| Formula | Space group | Case | Theory | Remark | Result | measured |
|---|---|---|---|---|---|---|
| wurtzite magnesium sulfide | - | - | DFT (LDA) | - | theoretical max. energy gap near E_F 3.035 eV; theoretical energy gap between occupied and unoccupied states 3.035 eV | - |
| NiAs-type TiAs | P63/mmc | (11-20) surface, 7.2 Å film | PET-OMat-S (machine-learned potential) | - | surface energy per unit area 1.2 J m-2 | - |
| rutile VO2 | P42/mnm | (100) surface, 6.8 Å film | DFT-r2SCAN | doubtful: it includes the strain energy of another functional's geometry | surface energy per unit area 0.8 J m-2 | - |
| ordered Ba0.5Ca0.5FCl | P4mm | - | HSE06@PBE | - | theoretical max. energy gap near E_F 6.449 eV; theoretical energy gap between occupied and unoccupied states 6.449 eV | - |
| BaLa2ZrO6 | P21/c | - | DFT-PBEsol | - | electron band mass 0.65 mₑ | - |
| PtPdSi2 (100) surface | Pmn21 | t_film = 3.6 Å | DFT-PBE | doubtful: it includes the strain energy of another functional's geometry | surface energy per unit area 1.3 J m-2 | - |
| BiSbI6 | R3 | - | PBE+D3(BJ) | - | electron band mass 0.50 mₑ | - |
| NaTiAsCl | R3m | - | DFT (LDA) | - | lowest zone-center optical phonon frequency (negative if imaginary) 132.7 cm^-1 | - |
| ordered Ge0.5SiSn0.5C (100) surface | I-4m2 | t_film = 6.9 Å | PET-MAD-S 1.6 (machine-learned potential) | - | surface energy per unit area 1.5 J m-2 | - |
| Ba3ZnP2S (110) surface | P4/mmm | t_film = 9.9 Å | DFT-PBEsol | doubtful: it includes the strain energy of another functional's geometry | surface energy per unit area 0.5 J m-2 | - |
| ZrPt2Se3Te3 | - | sheet | DFT-r2SCAN | - | lattice constant a 3.860 Å; lattice constant b 19.50 Å; height difference Δz between the highest and lowest atoms 3.321 Å | - |
| bismuth pentafluoride | I4/m | neutral hydrogen at an interstitial site, calculated in a cell of 24 atoms | PBE+D3(BJ) | - | greatest distance moved by any host atom 0.420 Å | - |
| PdNi3 (110) surface | Pmmm | t_film = 6.2 Å | DFT-PBEsol | - | average nearest-neighbor distance ⟨d_NN⟩ 2.440 Å; distance between the top and bottom atomic planes of the slab 4.321 Å; shortest interatomic distance d_min 2.396 Å | - |
| hcp ruthenium (0001) surface | - | t_film = 10.7 Å | DFT (LDA) | - | surface energy per unit area 3.2 J m-2 | - |
| MgSiN2 | R-3m | (11-20) surface, 4.2 Å film | DFT (LDA) | - | theoretical smallest valence-to-conduction band gap at the same k-point 0.500 eV | MgSiN2 (Pna21): smallest direct gap 6.35 eV (film, optical transmittance) |
| ordered Cd0.75Zn0.25Se | P-43m | - | DFT-PBE | - | E_f -0.6 eV/atom | - |
| ordered Ta0.5Nb0.5As0.5P0.5 | Imm2 | - | DFT-PBEsol | - | E_f -0.9 eV/atom | - |
| AgCu2Sn | P21/m | (010) surface, 4.3 Å film | DFT (LDA) | - | surface energy per unit area 1.1 J m-2 | - |
| YSc2InN4 | R3m | - | DFT-PBE | - | theoretical max. energy gap near E_F 0.789 eV; theoretical energy gap between occupied and unoccupied states 0.789 eV | - |
| FeRh2Ni (11-20) surface | P-6m2 | t_film = 5.2 Å | PET-OMat-S (machine-learned potential) | - | surface energy per unit area 2.3 J m-2 | - |
| ScBC (11-20) surface | P63/mmc | t_film = 7.3 Å | PET-OMat-S (machine-learned potential) | - | surface energy per unit area 2.0 J m-2 | - |
| ordered HfSnS1.5Se2.5 | Pm | - | revPBE | doubtful: it includes the strain energy of another functional's geometry | E_f -0.8 eV/atom | - |
| W2MoSi6 (010) surface | Fmmm | t_film = 7.9 Å | DFT-PBE | - | work function 4.5 eV | - |
| Pd2AgSn2 | P3m1 | (11-20) surface, 8.9 Å film | DFT-PBEsol | doubtful | near-Fermi-level density of states (DOS, window half-width ≈ 0.2 eV) 0.364 states/eV per atom | - |